With r2SCANh, we obtain for 27R-SiC a calculated direct gap E_g^dir of 4.24 eV, a ρ_calc of 3.24 g/cm3 and an energy above the convex hull of competing phases of -316 meV/atom. Experiment gives it a density of 3.21 g/cm³ (27R). Experiment gives SiC (3C, F-43m) a smallest direct gap of 6.0 eV (298 K). With HSE06+D3, we obtain for tetragonal KAg2As (I4_1/amd) a calculated direct gap E_g^dir of 0.78 eV, a calculated SOC-corrected band gap of 0.71 eV, a ρ_calc of 4.46 g/cm3 and an energy above the convex hull of competing phases of 271 meV/atom. Calculations on TlTiTaO5 (Pnma) with HSE06+D3 yield a calculated direct gap E_g^dir of 4.16 eV, a calculated SOC-corrected band gap of 4.14 eV, a ρ_calc of 7.25 g/cm3 and an energy above the convex hull of competing phases of 9 meV/atom. Calculations on trigonal POF3 (P-3m1) with HSE06 yield a calculated direct gap E_g^dir of 8.17 eV. With HSE06, we obtain for Li2BeGe (F-43m) a calculated direct gap E_g^dir of 1.68 eV. With HSE06, we obtain for cubic K6NaAlGeO7 (P2_13) a calculated direct gap E_g^dir of 3.92 eV, a ρ_calc of 2.77 g/cm3 and an energy above the convex hull of competing phases of 84 meV/atom. Calculations on orthorhombic NiTa2O6 (Pbcn) with r2SCANh yield a calculated direct gap E_g^dir of 4.06 eV, a ρ_calc of 8.61 g/cm3 and an energy above the convex hull of competing phases of 10 meV/atom. Calculations on triclinic BeZn8As6 (P-1) with HSE06 yield a calculated direct gap E_g^dir of 1.17 eV. Calculations on beta-Sr2VO4 with r2SCAN+U yield a calculated direct gap E_g^dir of 1.13 eV. When Sr2VO4 (I4/mmm) is measured, the band gap is 0.2 eV (film, optical conductivity). Calculations on tetragonal BaCuTeF (P4/nmm) with r2SCAN+rVV10 yield a calculated direct gap E_g^dir of 1.17 eV. Experimentally, it has a band gap of 2.3 eV. With HSE06, we obtain for rhombohedral Sr3PbO4 (R3m) a calculated direct gap E_g^dir of 2.90 eV and a calculated SOC-corrected band gap of 2.10 eV. Calculations on tetragonal CuGa3As2Te2 (P-4m2) with HSE06 yield a calculated direct gap E_g^dir of 0.93 eV. With HSE06, we obtain for trigonal Al2O(TeO3)2 (P-3m1) a calculated direct gap E_g^dir of 5.31 eV and a calculated SOC-corrected band gap of 5.18 eV. Calculations on monoclinic Mg2Nb2O7 (C2/m) with HSE06 yield a calculated direct gap E_g^dir of 4.43 eV, a calculated SOC-corrected band gap of 3.92 eV, a ρ_calc of 4.23 g/cm3 and an energy above the convex hull of competing phases of 42 meV/atom. With HSE06+D3, we obtain for hexagonal WS2 (P-62c) a calculated direct gap E_g^dir of 1.77 eV, a calculated SOC-corrected band gap of 1.52 eV, a ρ_calc of 7.85 g/cm3 and an energy above the convex hull of competing phases of 24 meV/atom. Experiment gives WS2 (P63/mmc) a band gap of 1.35 eV (indirect, bulk). Experiment gives WS2 (hexagonal, P63/mmc) a density of 7.5 g/cm³ (298 K). Experiment gives WS2 (phase not stated) a smallest direct gap of 1.93 eV (single crystal, 5 K, exciton transition at K point, optical absorption). With HSE06, we obtain for MgHgZn2Se4 (I-42m) a calculated direct gap E_g^dir of 1.98 eV.